Calculations on K2TiH6 (space group P-62m) with PBEsol yield a bulk modulus of 41 GPa.
Calculations on Sc3Ag2Al (space group P-3m1) with PBEsol yield a bulk modulus of 89 GPa.
Calculations on PtPd6Ag (space group Fm-3m) with EAM (force field) yield a bulk modulus of 186 GPa.
With PBEsol, we obtain for Co4Ni3Pt3Cu2 (space group I4/mmm) a bulk modulus of 231 GPa.
With PET-MAD-S 1.6 (machine-learned potential), we obtain for Ba3STe2 (space group I4/mmm) a bulk modulus of 34 GPa.
Calculations on Cs2MgI4 (space group I4/mmm) with PBEsol yield a bulk modulus of 13 GPa.
With r²SCAN, we obtain for BaCuTe2 (space group I-4m2) a bulk modulus of 45 GPa.
With rVV10, we obtain for ZnAsI (space group Cmcm) a bulk modulus of 27 GPa.
Calculations on ZrN (zirconium mononitride) (space group P6_3/mmc) with r²SCAN yield a bulk modulus of 259 GPa. Experimentally, ZrN (Fm-3m) has a bulk modulus of 248 GPa.
With PBEsol, we obtain for Cu6Ag2Ge (space group Imm2) a bulk modulus of 142 GPa.
With PBEsol, we obtain for MgYAuAg (space group F-43m) a bulk modulus of 85 GPa.
Calculations on Tl2CdZnF6 (space group Fm-3m) with PBEsol yield a bulk modulus of 75 GPa.
With PBEsol, we obtain for Sn4GeTe5 (space group R-3m) a bulk modulus of 49 GPa. Experiment gives Sn0.8Ge0.2Te (alloy, Fm-3m) a bulk modulus of 36.89 GPa (diamond-anvil synchrotron X-ray diffraction at room temperature).
Calculations on YInSiGeO7 (space group P1) with SevenNet-0+D3(BJ) (machine-learned potential) yield a bulk modulus of 125 GPa.
With PBEsol, we obtain for RhNiCuGa (space group F-43m) a bulk modulus of 205 GPa.
Calculations on Ag2Zn3Al (space group R-3m) with PBEsol yield a bulk modulus of 99 GPa.
Calculations on Mn2HgSeTe2 (space group Cm) with MACE-MPA-0 (machine-learned potential) (remark: not the ground state) yield a bulk modulus of 40 GPa.
With vdW-DF2, we obtain for LiAgAlGaS4 (space group I-4) a bulk modulus of 49 GPa.
With HISS, we obtain for CaCdSi (space group P6_3/mmc) a bulk modulus of 51 GPa.
With PBEsol, we obtain for AgAuBi2O4 (space group C2/m) a bulk modulus of 65 GPa.
Calculations on VAu (space group Pmma) with LDA yield a bulk modulus of 220 GPa.
With PET-MAD-S 1.6 (machine-learned potential), we obtain for AlInGaBSb2As2 (space group Pm) a bulk modulus of 62 GPa.
With PBEsol, we obtain for CuGa2AsSeS (space group C222_1) a bulk modulus of 74 GPa.
With EAM (force field), we obtain for Ti4MoPd (space group P4/mmm) (remark: doubtful: the cell is unstable against strain in DFT) a bulk modulus of 144 GPa.